First-principles data

| Compound | Space group | System | Theory | Remark | Result | experiment |
|---|---|---|---|---|---|---|
| trigonal GaAl$_{2}$Bi$_{3}$ | P3m1, trigonal | on the lattice of GaAl2Sb3 | PET-OMat-S (machine-learned potential) | - | C$_{44}$ 17.46 GPa; Hill-averaged Poisson ratio 0.346; polycrystalline longitudinal elastic wave velocity v$_{l}$ 3.571 km s⁻¹; transverse wave speed c$_{T}$ in a polycrystalline solid 1.732 km s⁻¹; Debye temperature from elastic constants 186.2 K | - |
| orthorhombic PbSnTeSe | Pmm2, orthorhombic | -1.5% uniaxial strain along [100] | CAM-B3LYP | doubtful | theoretical energy band gap 2.72 eV | - |
| monoclinic ordered TaZrS$_{3}$Te$_{0.5}$Se$_{0.5}$ | Cm, monoclinic | - | HSE06 hybrid DFT | - | theoretical energy band gap 0.00 eV | - |
| SrTa2O6 | P4/mmm | +1% biaxial strain in the (001) plane | HSE06 hybrid DFT | - | theoretical energy band gap 3.53 eV | unstrained SrTa2O6 (Pnma): band gap 4.4 eV (powder, diffuse-reflection absorption spectroscopy) |
| tetragonal Mn$_{2}$FeNi$_{3}$ | P4/mmm, tetragonal | - | r2SCAN meta-GGA | - | density of states within about 0.2 eV of the Fermi energy 0.609 states/eV per atom; spin polarization near E$_{F}$ -13.81 %; largest local magnetic moment (spin contribution) 3.241 μB | - |
| monoclinic MnFe$_{3}$B$_{4}$ | C2/c, monoclinic | - | MACE-MPA-0 (machine-learned potential) | - | transverse wave speed c$_{T}$ in a polycrystalline solid 4.992 km s⁻¹; Debye temperature from elastic constants 826.7 K | - |
| tetragonal Ti$_{5}$Te$_{4}$ | I4/m, tetragonal | - | r2SCAN meta-GGA | doubtful: it includes the strain energy of another functional's geometry | E$_{f}$ -0.76 eV per atom | - |
| InNbO4 | Cc | - | DFT (PBEsol) | - | E$_{f}$ -2.25 eV per atom | - |
| orthorhombic LaCoGa$_{2}$ | Cmcm, orthorhombic | - | PET-OMat-S (machine-learned potential) | - | softest optical mode frequency at q = 0 (negative if unstable) 50.94 cm^-1 | - |
| Li2BaGeO4 | I-42m | - | HSE06 hybrid DFT | - | E$_{f}$ -2.30 eV per atom | - |
| tetragonal K$_{2}$BaTa$_{2}$O$_{7}$ | I4/mmm, tetragonal | - | DFT-LDA | - | bulk modulus K 123 GPa | - |
| rhombohedral KTlInTiCl$_{6}$ | R3, rhombohedral | +2% biaxial strain in the (11-20) plane, other dimensions held | MACE-MPA-0 (machine-learned potential) | - | E(ε) − E(0) 2.645 meV per atom; average in-plane stress (tensile positive) 0.617 GPa | - |